Crystal  Space group  Case  lab value  Method  Remark  Result
4H-zinc sulfide  -  -  volume 19.81 Å³/atom (4-layer polytype, diffraction)  PBE  -  cell volume per atom 20.2 A^3/atom
Ru<sub>2</sub>Pd<sub>3</sub>Si<sub>10</sub>  I4/mmm  -  -  LDA  -  calculated electronic band gap 0.00 eV
Li<sub>2</sub>GeWO<sub>6</sub>  R-3  -  -  PBE  -  calculated lowest direct band-gap energy E<sub>dir</sub> 3.090 eV
Pb<sub>3</sub>ZrTi<sub>2</sub>O<sub>9</sub>  Pmm2  biaxially strained by +1% in the (001) plane, cell otherwise fixed  -  PBEsol  doubtful  hole eff. mass (directional harmonic avg.) 0.528 m_e